First-principles data

Compound; Symmetry; System; Method; Remark; Theoretical smallest direct gap [eV]; lab value
(100) rutile O₂Sn surface; #136; 4.8 Å slab; r2SCAN; -; 2.373; bulk O2Sn (tetragonal, P42/mnm): band gap 3.6 eV
BN; #187; isolated sheet, number of layers: 4; LDA; -; 4.288; BN (hexagonal (layered), P63/mmc): smallest direct gap 6.42 eV (film, 300 K, photocurrent excitation spectroscopy)
Al₂GaP₃; #119; -; PBE; -; 1.836; -
Ga5P2As3; Imm2; (100) surface, 5.9 Å film; HSE06@PBE; -; 1.216; bulk GaAs0.6P0.4 (alloy, F-43m): band gap 1.91 eV (300 K)
(100) SeSiZr surface; #129; 7.2 Å slab; SCAN; -; 0.259; -
ordered In₀.₅Ga₀.₅S; #164; isolated sheet, 1-layer; HSE06@PBE; -; 2.957; -
(112̄0) Cd₂Te₃Zn surface; #156; 9.0 Å slab; HSE06; -; 2.389; -
CdHgS2; R3m; -; PBEsol; doubtful: the gap is so narrow that the bands may be crossed or inverted; 0.029; -